Computed values

We ran r²SCAN+SOC on Ba2PtH4 (space group I4/mmm) and found that its atomic volume is 17.4 A^3/atom. We ran MACE-MPA-0 (machine-learned potential) on Gd1 O12 Sc5 Te1 (space group P1) and found that its atomic volume is 12.2 A^3/atom. When Sn4Ge7Si (space group P3m1) (-3% biaxial strain in the (0001) plane) is calculated with PBEsol, the atomic volume is 25.1 A^3/atom. We ran PET-OMAD-S (machine-learned potential) on Pt3SiGe4 (space group R3m) and found that its atomic volume is 19.2 A^3/atom. We ran r2SCAN on Cu3 Mg2 Ni1 (space group R-3m) and found that its atomic volume is 13.7 A^3/atom. We ran MS-B86bl on 2H-CuAlO2 (space group P63/mmc) (-4.5% uniaxial strain along [1-100]) and found that its atomic volume is 9.9 A^3/atom. When unstrained CuAlO2 (P63/mmc) is measured, the volume is 9.99 Å³/atom (diffraction). When rock-salt indium(III) arsenide (space group Fm-3m) (-4.5% [110] uniaxial strain) is calculated with GFN1-xTB (tight binding), the atomic volume is 19.4 A^3/atom. Experiment gives unstrained InAs (F-43m) a volume of 27.79 Å³/atom (diffraction). When B2 Ga4 P1 Sb5 (space group P3m1) is calculated with MACE-MPA-0 (machine-learned potential), the atomic volume is 24.1 A^3/atom. We ran HSE06 on Ag2 Ca1 In1 (space group Fm-3m) (under 3 GPa) and found that its atomic volume is 21.0 A^3/atom. We ran HSE06 on Sb4 Si3 (space group P6<sub>3</sub>/m) and found that its atomic volume is 31.9 A^3/atom. When Au2 Cu1 La1 (space group I4/mmm) is calculated with PET-OMat-S (machine-learned potential), the atomic volume is 21.8 A^3/atom. When Bi4 S1 Sc6 Se1 (space group C2/m) is calculated with SevenNet-l3i5 (machine-learned potential), the atomic volume is 24.4 A^3/atom.